zinc-blende GaP [F-43m] | LDA | bulk modulus: 90 GPa [experiment: bulk modulus = 88.7 GPa (zincblende)]
NiO [Fm-3m] | optB86b-vdW | longitudinal speed of sound: 6.72 km/s | transverse speed of sound: 3.36 km/s | Debye temperature: 533 K [experiment: longitudinal speed of sound = 6.6 km/s (293 K), transverse speed of sound = 3.65 km/s (298 K), Debye temperature = 579 K (298 K, from elastic constants, sound velocities)]
LaNi12B6 [Cmc21] | optB88-vdW | magnetic moment: 0.00 μB/atom
KVO3 [Pbcm] | RPBE | lattice constant a: 5.564 Å | lattice constant b: 11.495 Å | lattice constant c: 5.824 Å [experiment: a = 5.176, b = 10.794, c = 5.68 Å (diffraction, on the paper's own axes)]
AlCr2C MAX phase [P63/mmc] | rev-vdW-DF2 | isotropic shear modulus: 135 GPa | isotropic Young's modulus: 324 GPa | isotropic Poisson's ratio: 0.202 | elastic constant C11: 355 GPa | elastic constant C12: 71.4 GPa | elastic constant C13: 105 GPa [experiment: shear modulus = 116 GPa (sample of density 5.1 g/cm3), Young's modulus = 278 GPa (polycrystal, 298 K, hot-pressed at 1400 C for 1 h), Poisson's ratio = 0.2]
PbCuAsS3 [Pmn21] | revPBE | electronic permittivity: 8.42
L12 Al3Sc | rVV10 | volume: 17.2 Å³/atom
bixbyite In2O3 | PBE | bulk modulus: 143 GPa [experiment: bulk modulus = 178.9 GPa (cubic)]
MnHoO3 [P63cm] | r2SCAN+U, at 300 K with vibrations | volume: 12.4 Å³/atom [experiment: volume = 12.43 Å³/atom (diffraction)]
inyoite (CaB3O3(OH)5·4H2O) | revTPSS | elastic constant C33: 46.9 GPa | elastic constant C44: 17.1 GPa | elastic constant C66: 14.8 GPa
sillenite Bi12SiO20, geometry optimized with r2SCAN | r2SCANh | theoretical band gap: 3.58 eV [experiment: band gap = 3.2 eV (single crystal)]
theta-Al2Cu | LAK | volume: 14.6 Å³/atom [experiment: volume = 14.96 Å³/atom (diffraction)]
Heusler GaHfNi2 | HSEsol | volume: 13.4 Å³/atom [experiment: volume = 13.81 Å³/atom (diffraction)]
α-ZrSi [Pnma] | BEEF-vdW | formation energy: -0.93 eV/atom [experiment: formation enthalpy = -35.3 kcal/mol (B27, 298 K)]
tetragonal CsAuBr3 perovskite [I4/mmm] | PBE | lattice constant a: 7.943 Å | lattice constant c: 11.798 Å [experiment: a = 7.759, c = 11.308 Å (tetragonal distorted perovskite, powder X-ray diffraction)]
SnSr2S3F2 [Pnma] | LAK | volume: 21.6 Å³/atom [experiment: volume = 20.79 Å³/atom (diffraction)]
half-Heusler SnPdHf | BEEF-vdW | formation energy: -0.60 eV/atom
rock-salt CaO [Fm-3m] | BLYP | TO phonon at Γ: 247 cm⁻¹ [experiment: zone-centre TO phonon = 286 cm⁻¹ (cubic, infrared reflectance)]
Ca3Ga3TaSi2O14 [P321] | revTPSS | volume: 12.4 Å³/atom [experiment: volume = 12.35 Å³/atom (diffraction)]
InBr3 [C2/m] | r²SCAN | formation energy: -1.02 eV/atom [experiment: formation enthalpy = -428.9 kJ/mol, or -1.111 eV/atom (298 K)]
face-centered cubic Au | r2SCAN+D3 | longitudinal speed of sound: 3.20 km/s | transverse speed of sound: 1.07 km/s | Debye temperature: 139 K [experiment: longitudinal speed of sound = 3.2 km/s (typical value), transverse speed of sound = 1.2 km/s (approximate), Debye temperature = 170 K (fcc, 298 K)]
CoP3 [Im-3] | vdW-DF3-opt2 | volume: 14.3 Å³/atom [experiment: volume = 14.33 Å³/atom (diffraction)]
Ba2GaSe4 [P21/c] | r2SCAN+rVV10 | volume: 30.4 Å³/atom
Ga4SnS7 [Pc] | SCAN | lattice constant a: 7.294 Å | lattice constant b: 6.402 Å | lattice constant c: 12.483 Å | cell angle β: 106.45 degrees [experiment: a = 7.269, b = 6.361, c = 12.408 Å (293 K, X-ray diffraction, on the paper's own axes)]